Computed values

cubic silica (space group No. 230), +0.75% biaxial strain in the (111) plane
functional: r2SCAN
theoretical lowest direct band-gap energy E_dir: 6.402 eV
experiment: unstrained SiO2 (P42/mnm): optical gap = 8.75 eV (single crystal, 290 K, optical absorption threshold)

hexagonal YNiIn (space group No. 189), +3% biaxial strain in the (10-10) plane, other dimensions held
functional: SevenNet-l3i5 (machine-learned potential)
strain energy E_s: 18.59 meV per atom
average in-plane normal stress (+ tensile, − compressive): 4.548 GPa

rhombohedral Mo7Co6 (space group No. 166)
functional: r2SCAN
cell volume per atom: 12.9 Å³ per atom

ScPt6Ag (space group P4/mmm), +1.6% biaxial strain in the (001) plane
functional: r2SCAN+SOC
mean density of states in a window of roughly ±0.2 eV centred on E_F: 0.958 states/eV per atom
strain energy E_s: 6.190 meV per atom
average in-plane normal stress (+ tensile, − compressive): 3.736 GPa

BaV3O8 (space group C2/m), +2% biaxial strain in the (001) plane
functional: PET-OMat-S (machine-learned potential)
strain energy E_s: 3.443 meV per atom
average in-plane normal stress (+ tensile, − compressive): 1.696 GPa

H2CoO2, atomically thin sheet, spins up-up-down
functional: mBEEF
vacuum work function: 2.28 eV

monoclinic Y6GeTe3Se2 (space group No. 12)
functional: HSE06
cell volume per atom: 26.7 Å³ per atom

rhombohedral potassium hexafluoroiodate (space group No. 166)
functional: PBEsol
cell volume per atom: 18.3 Å³ per atom

rhombohedral Hg5SSeTe3 (space group No. 160), -1.6% biaxial strain in the (0001) plane
functional: PET-OMAD-S (machine-learned potential)
cell volume per atom: 31.0 Å³ per atom

Pt7Sn (space group Fm-3m)
functional: PET-OMat-S (machine-learned potential)
lowest zone-centre optic mode frequency (negative when imaginary): 50.55 cm^-1

Tm3PbGe (space group Pm-3m)
functional: PBEsol
mean density of states in a window of roughly ±0.2 eV centred on E_F: 5.487 states/eV per atom
spin polarization around the Fermi energy: -92.28 %
highest spin moment of any atom: 1.376 μB

trigonal Nb10Pb7 (space group No. 162)
functional: r2SCAN
cell volume per atom: 21.2 Å³ per atom

monoclinic MnPtO4 (space group No. 12)
functional: vdW-DF2
remark: doubtful
orientationally averaged effective hole mass (harmonic average): 1.112 m_e

trigonal Zn7HgSe7Te (space group No. 156), +1% uniaxial strain along [0001]
functional: HSE06
theoretical lowest direct band-gap energy E_dir: 1.024 eV
strain energy E_s: 0.692 meV per atom
uniaxial stress (+ tensile, − compressive): 0.972 GPa

monoclinic LuScC3N6 (space group No. 8)
functional: r2SCAN
electron effective mass m*: 0.94 m_e

tetragonal ScAgSi2 (space group No. 129)
functional: OFR2
theoretical bandgap energy: 0.00 eV